First-principles data

Compound & Space group & Functional & Bulk modulus [GPa] & expt. \\
\hline
SrAgSn & Imm2, No. 44 & DFT (r2SCAN) & 47 & - \\
RhPt3Cu2 & P4/mmm, No. 123 & DFT (r2SCAN) & 227 & - \\
high-pressure Ama2 lithium tetrahydroborate & - & DFT (r2SCAN) & 18 & LiBH4 (Pnma): bulk modulus = 14.5 GPa \\
Hf2Mn3Al & R-3m, No. 166 & DFT (r2SCAN) & 97 & - \\
BaRuGe & P4/nmm, No. 129 & r2SCAN+rVV10 & 32 & - \\
Y2TaB6 & P6/mmm & DFT (r2SCAN) & 201 & - \\
KCuPuS3 & Cmcm, No. 63 & DFT (r2SCAN) & 35 & - \\
BaMg4GeSi2 & P4/mmm, No. 123 & DFT (r2SCAN) & 54 & - \\